Calculated properties

1. ordered Hg0.4Cd0.6Cl2 in R-3m: r2SCAN+rVV10 volume 31.9 Å³ per atom
2. Os2TaAl in Fm-3m, (211) surface: DFT-r2SCAN surface energy 3.53 J/m²
3. Cu2B3N3I2 in P321: DFT-HSE06 calculated least direct gap 3.37 eV
4. BaTm2NiO5(101) surface in P4/mbm, ISPIN = 1: DFT-r2SCAN (remark: 4f levels left out) ionization potential 3.83 eV
5. Li3MgTaO5 in P-1: DFT-r2SCAN net magnetic moment 0.00 μB per atom
6. CaBe2N2 in I4/mcm: r2SCAN+rVV10 volume 10.4 Å³ per atom [lab value: volume = 10.64 Å³/atom (diffraction)]
7. Hf2CH in P3m1: BEEF-vdW volume 12.7 Å³ per atom
8. Ru2Ir2B in P63/mmc: DFT-r2SCAN formation energy -0.12 eV per atom
9. EuPd2PtP in P4/nmm: DFT-r2SCAN formation energy -0.95 eV per atom
10. NbPtAu in I4mm: DFT-r2SCAN volume 16.6 Å³ per atom
11. spinel cadmium cobaltite: DFT-HSE06 calculated band gap 3.74 eV
12. Ac2CoRu3B4 in C2: DFT-r2SCAN net magnetic moment 0.00 μB per atom
13. ScInSe2 in R-3m: DFT-HSE06 calculated least direct gap 1.52 eV
14. Y2Cu10Sb2H in P-4m2: DFT-r2SCAN density 7.90 g/cm³, cohesive energy 3.91 eV/atom, states at Fermi level 0.247 per eV per atom
15. AgCrO4 in Cmcm: r2SCAN+U calculated least direct gap 0.65 eV
16. GaN doped to 10^16.5 cm⁻³ with magnesium, grown at 800 °C in 10^0 bar of hydrogen with the anion chemical potential a fraction 1 of the way from the anion-poor to the anion-rich limit, and subsequently annealed at 800 °C: VASP (PBEsol with hybrid band edges) (remark: hydrogen from H2 or its compound with the anion, whichever gives it the lower chemical potential) acceptor level 0.529 eV
17. Ti2NiSn in P-4m2: DFT-r2SCAN (remark: the magnetic order is undecided) largest atomic moment 0.89 μB, magnetisation 0.07 T, size of the spin polarisation at Fermi level 39 %
18. CaBeSi(10-12) surface in P63/mmc: DFT-r2SCAN work function 3.65 eV
19. NaMgAlF6 in Imma: DFT-r2SCAN volume 13.6 Å³ per atom
20. Ni3AlSi2 in Cmcm: a learned potential, on a structure that the potential relaxed and DFT didn't volume by a learned potential, on a structure that it relaxed and DFT didn't 11.21 Å³ per atom, formation energy by a learned potential, on a structure that it relaxed and DFT didn't -0.455 eV per atom, energy above rivals by a learned potential, on a structure that it relaxed and DFT didn't 94 meV per atom
21. stack of osmium substrate, Co2 film and Ag1 capping layer at a strain of +0.5%: DFT-PBEsol strain energy of magnet and cap 1.58 J/m²
22. Rh3TlB2 in R-3m: r2SCAN+rVV10 density 11.07 g/cm³, energy above competing phases 34 meV/atom, cohesive energy 5.69 eV/atom, states at Fermi level 0.55 per eV per atom
23. La2C2Cl in Imma: DFT-r2SCAN density 5.40 g/cm³, energy above competing phases 117 meV/atom, cohesive energy 5.92 eV/atom, states at Fermi level 0.55 per eV per atom
24. Lu2NiSi in Amm2: DFT-PBE volume 19.9 Å³ per atom